Simulation summary

With r2SCAN, we obtain for K3NaBe2F8 (P-3m1) a modulus of rigidity (G) of 23 GPa and an E of 57 GPa.

With r2SCAN+U, we obtain for monoclinic BaFe2O4 (P2_1/c) a modulus of rigidity (G) of 28 GPa and an E of 75 GPa.

Calculations on hexagonal SrP (P-62m) with r2SCAN yield a modulus of rigidity (G) of 29 GPa and an E of 73 GPa.

Calculations on monoclinic Zn2HfTiN4 (Pc) with r2SCAN yield a modulus of rigidity (G) of 80 GPa and an E of 209 GPa.

Calculations on orthorhombic Ge3SiO8 (Cmmm) with r2SCAN+rVV10 yield a modulus of rigidity (G) of 166 GPa and an E of 414 GPa.

With r2SCAN, we obtain for cubic Pt6HfO8 (Fm-3m) a modulus of rigidity (G) of 42 GPa and an E of 118 GPa.

With r2SCAN, we obtain for cubic BaCeAs2 (Fd-3m) a modulus of rigidity (G) of 32 GPa and an E of 80 GPa.

Calculations on orthorhombic Ge2N2Te (Cmc2_1) with r2SCAN yield a modulus of rigidity (G) of 42 GPa and an E of 105 GPa.

With r2SCAN, we obtain for cubic HfPtSi (F-43m) a modulus of rigidity (G) of 73 GPa and an E of 192 GPa.

Calculations on Bi2NiO6 (Pbcn) with r2SCAN+U yield a modulus of rigidity (G) of 56 GPa and an E of 148 GPa.

With r2SCAN, we obtain for rhombohedral TiNbCN (R3m) a modulus of rigidity (G) of 190 GPa and an E of 468 GPa. As measured, TiNbCN (alloy, Fm-3m) has a Young's modulus of 460 GPa (sound velocity).

Calculations on orthorhombic KBa2SrPOTe (Imm2) with r2SCAN+rVV10 yield a modulus of rigidity (G) of 18 GPa and an E of 46 GPa.